DFT results

Crystal	Symmetry	Theory	Remark	Magnetic moment [μB/atom]	observed
MnNb8O7	P4/mmm	r2SCAN	-	0.00	-
BeSb2	P4_2/ncm	r2SCAN+rVV10	-	0.00	-
LiBa3Ni2N3	Cccm	r2SCAN	the magnetic order is undecided	0.21	-
Y2ThFeC3	P4/mmm	r2SCAN	-	0.00	-
Ba2NbMoO6	R-3m	HSE06	-	0.00	-
CrFeCoAl	P4/nmm	r2SCAN	-	0.27	CrFeCoAl (alloy, Pm-3m): saturation moment per atom 0.5 μB (SQUID magnetometry at 8 K)
GeSi2N4	P-3m1	r2SCAN	-	0.00	-
Sr5CaRu3H18	Imm2	r2SCAN	-	0.00	-